Simulation summary

We ran r²SCAN on La8Y4Pd2In3 (space group I4/mmm, #139) and found that its density is 6.40 g/cm³, its cohesive energy is 4.14 eV/atom and its states at Fermi level is 0.91 per eV per atom.
When TiTaS4 (space group C2/m, #12) is calculated with r2SCAN+rVV10, the energy of formation is -1.37 eV/atom.
When ordered K0.5Na0.5CdP (space group Pnnm, #58) is calculated with r²SCAN, the shear modulus is 21 GPa and the Young's modulus is 51 GPa.
We ran r2SCAN+rVV10 on Pb2HgO2Br2 (space group C2/m) and found that its calculated band gap is 2.39 eV.
We ran r2SCAN+rVV10 on Cs6AlSb3 (space group P21/m, #11) and found that its shear modulus is 9 GPa and its Young's modulus is 23 GPa.
When VAsO4 (space group I41md, #109) is calculated with HSE, the net moment is 0.00 μB/atom.
When Na2Ba2(CO3)3 (space group Amm2, #38) is calculated with r²SCAN, the net moment is 0.00 μB/atom.
As measured, SnCl2 (Pnma) has a volume of 26.49 Å³/atom (diffraction). We ran r2SCAN+rVV10 on tin(II) chloride (space group Pmc21, #26) and found that its volume is 28.3 Å³/atom.
We ran r²SCAN on Cu6TaVS8 (space group F-43m, #216) and found that its volume is 20.1 Å³/atom.
When Zr2Al4C5 (space group R-3m, #166) is calculated with r²SCAN, the energy of formation is -0.51 eV/atom.
We ran HSE on AgPS3 (space group C2/m) and found that its calculated least direct gap is 2.18 eV.
We ran r2SCAN+rVV10 on BaCd2MnTe4 (space group P3121) and found that its energy of formation is -0.87 eV/atom.
When GdVWO6 (space group Pc, #7) is calculated with r²SCAN, the energy of formation is -2.81 eV/atom.
We ran r2SCAN+rVV10 on CsBeVO4 (space group P63, #173) and found that its bulk modulus is 51 GPa.
We ran r2SCAN+U on Na2TlCrO4 (space group I-42m, #121) and found that its volume is 15.2 Å³/atom.
We ran r²SCAN on Rb2AgAuF8 (space group Fmmm, #69) and found that its calculated band gap is 1.87 eV.